First-principles data

CuSi2O5 in Cmc21 / r2SCAN+rVV10 / formation energy: -2.43 eV/atom
Cs4BiSbCl12 in R3m / HSE / calculated smallest direct band-gap energy Eg,dir: 1.11 eV
YCo2Pb in Pmma / r²SCAN / mass density: 8.86 g/cm3 / formation energy ΔEcp relative to the most competing phases: 145 meV per atom / cohesive energy per atom: 4.30 eV/atom / DOS at the Fermi level: 0.67 per eV per atom
AsPS4 in Cc / r²SCAN / mass density: 2.17 g/cm3 / cohesive energy per atom: 3.22 eV/atom
LiNdS2 (lithium neodymium sulfide) in Pm, gap: HSE06, wavelength: 589, thickness: 500 / PBE with independent particles and HSE06's gap, at long wavelengths / index of refraction n(λ → ∞) at the independent-particle level: 2.49 / zero-frequency birefringence at the independent-particle level: 0.101
Ti4Ni2As3 (titanium nickel arsenide) in Amm2 / r²SCAN / mean atomic volume: 14.4 Å3/atom
C14 FeBe2 in P63/mmc, transition: Curie / PBE linear response / paramagnetic Curie temperature θp from linear-response theory: 1418 K / magnon band width W_mag (linear-response method): 1022 meV / spin-wave stiffness D from linear response: 518 meV Å²
LiNbVF6 (lithium niobium vanadium fluoride) in P42nm / r²SCAN / magnetic moment per atom: 0.00 μB per atom
MoCoB2 (molybdenum cobalt boride) in Pnma / r²SCAN / maximum on-site magnetic moment: 0.44 μB / magnetization: 0.00 T / abs(P(EF)): 0.0 % / energetic preference for ferromagnetism over the lowest-lying alternative ordering: -3 meV per magnetic atom
Ca6Y7Sb3O24 in P-1 / r²SCAN / mean atomic volume: 13.3 Å3/atom
Ac2O2Se in Pnma / GGA-PBE / mass density: 8.25 g/cm3 / formation energy ΔEcp relative to the most competing phases: 54 meV per atom / cohesive energy per atom: 6.23 eV/atom
niobium tetrabromide (NbBr4) in Cc / r2SCAN+rVV10 / mean atomic volume: 28.2 Å3/atom; vs observed: NbBr4 (C2/m): volume 28.93 Å³/atom (298 K, diffraction)